Calculated properties

Bi₂Pd₃S₂ in C2/m, monoclinic | GGA-PBE | average DOS within approximately ±0.4 eV of the Fermi level 0.339 states/eV per atom
In4Se3S, sheet, +1.6% biaxial strain in its plane | SCAN | electron band mass 0.20 m_e
CuLaSTe in P2₁/c, monoclinic, under biaxial strain of -0.75% in the (010) plane | r²SCAN | V/N 23 Å³/atom [measured: unstrained CuLaSTe (P21/c): volume 23.46 Å³/atom (153 K, diffraction)]
ZnSiO3 in Ibam | GLLB-SC | directional harmonic mean hole mass ⟨1/mh*⟩⁻¹ 1.687 m_e
PbGe₅ in C2/m, monoclinic, uniaxial strain ∥ [100]: +3%, transverse dimensions constant | PET-MAD-S 1.6 (machine-learned potential) | E_strain 6.481 meV atom⁻¹ | σ (uniaxial, tension positive) 2.617 GPa
TaHfTe₄, sheet, in-plane εxx = εyy = +3% | GGA-PBE | average DOS within approximately ±0.2 eV of the Fermi level 0.532 states/eV per atom | E_strain 14.02 meV atom⁻¹ | avg. in-plane σ2D (tension > 0) 1.802 N/m
HfSnS4 in P-3m1, +0.5% uniaxial strain along [11-20] | PET-OMat-S+D3(BJ) (machine-learned potential) | V/N 22 Å³/atom
PdPtRb₄F₁₂ in R3̄m, rhombohedral, under biaxial strain of -1.6% in the (0001) plane | GGA-PBEsol | calculated VBM–CBM gap 1.5 eV
MnZn in Pm-3m | GGA-PBEsol | a 2.936 Å | mass density 7.892 g/cc | average nearest-neighbor distance ⟨dNN⟩ 2.543 Å [measured: a = 3.07 Å (diffraction)]
PdNiSi2 in Pmn21, +0.5% biaxial strain in the (100) plane | SevenNet-l3i5 (machine-learned potential) | V/N 14 Å³/atom
Y₂Ba₃S₆ in I4/mmm, tetragonal | PET-MAD-S 1.6+D3(BJ) (machine-learned potential) (remark: without LO-TO splitting) | top zone-centre optical mode 379 cm-1
ordered Cd₀.₅Hg₀.₅Se₀.₅Te₀.₅ in P3m1, trigonal | GGA-PBE | formation energy from the elements -0.3 eV per atom
Zn₂C in Pnnm, orthorhombic, constrained to the Cu₂C lattice | GGA-PBEsol | average nearest-neighbor distance ⟨dNN⟩ 1.948 Å | average Zn-site bond length (3 nearest neighbors) 2.020 Å
MnHgS₂ in P3m1, trigonal, constrained to the HgZnS₂ lattice | r²SCAN | calculated VBM–CBM gap 0.2 eV
CdS in P63mc | GGA-PBEsol | calculated minimum direct energy gap 1.026 eV [measured: CdS (sphalerite, F-43m): band gap 2.42 eV (298 K)]
BiSb₃Se₃Te₃ in R3m, rhombohedral | PBE+D3(BJ) (remark: doubtful: the gap is so narrow that the bands may be inverted) | electron band mass 0.16 m_e
CoRu in R3̄m, rhombohedral | WC (remark: not the ground state) | magnetization M 0.4 μB per atom
CdZnTe2 in P3m1, -1.5% biaxial strain in the (0001) plane | bond-order (force field) | lowest Γ-point phonon frequency excluding acoustic modes (imaginary reported as negative) 61.57 cm-1
ordered Mo₀.₅W₀.₅S₂, sheet | HSE06@PBE | E_vac − E_CBM 3.6 eV
CaMg2Sb2 in P-3m1 | r²SCAN | lowest Γ-point phonon frequency excluding acoustic modes (imaginary reported as negative) 79.76 cm-1
ordered Hf₀.₂₅Zr₀.₇₅O₂ in P4̄m2, tetragonal | GGA-PBE | calculated VBM–CBM gap 4.1 eV
RuSi₂ in Fm3̄m, cubic, constrained to the CoSi₂ lattice | GGA-PBEsol | average nearest-neighbor distance ⟨dNN⟩ 2.300 Å | average Ru-site bond length (8 nearest neighbors) 2.300 Å
PbAl₂BaO₆ in P4/mmm, tetragonal, P = 1.5 GPa | PET-OMat-S (machine-learned potential) | V/N 12 Å³/atom
Mg2Pb3Se5 in I4/mmm | GGA-PBE | V/N 27 Å³/atom